DFT results

RuNi3Ge2Si2 in #6 by MACE-MPA-0 (machine-learned potential) => compression modulus 154 GPa
Cd4Te3Se in #215 by DFT (LDA) (remark: without LO-TO splitting) => highest optical phonon frequency at Γ 174 cm⁻¹
PdNiSi in #156, under uniaxial strain of +1% in the [1-100] direction by DFT-r2SCAN (remark: doubtful: it relaxed to a cell whose proportions differ from the given one's by over 8%) => DOS within ~0.2 eV of E_F 0.394 states/eV per atom, E_strain 0.525 meV/atom, tension-positive uniaxial stress 1.347 GPa
akimotoite (MgSiO3) in #148 by rigid-ion Morse (force field) => V/N 9.3 Å^3/atom [experiment: volume = 8.75 Å³/atom (diffraction)]
Li2VOsO6 in #146 by DFT-PBE => crystallographic density D_x 5.945 g/cc, mean distance to the closest neighbouring atom 1.914 Å, lattice parameter along the a axis 5.055 Å, unit-cell parameter c 13.29 Å, average V-site bond length (6 nearest neighbors) 1.900 Å
MnFePd2 in I-4m2 by DFT-PBE (remark: not the ground state) => DOS within ~0.2 eV of E_F 0.742 states/eV per atom, average band velocity magnitude at E_F 3.215 10⁵ m/s, spin polarization around the Fermi energy -60.39 %, largest single-site spin moment (m_max) 3.758 μ_B
AlBN2 in #25 by rev-vdW-DF2 => lattice parameter along the a axis 2.766 Å, unit-cell parameter b 6.232 Å, unit-cell parameter c 5.016 Å, crystallographic density D_x 2.528 g/cc, mean distance to the closest neighbouring atom 1.540 Å
Rb4CuPBr3 in #187, at 1 GPa by RPBE => DOS within ~0.2 eV of E_F 0.248 states/eV per atom, largest single-site spin moment (m_max) 0.000 μ_B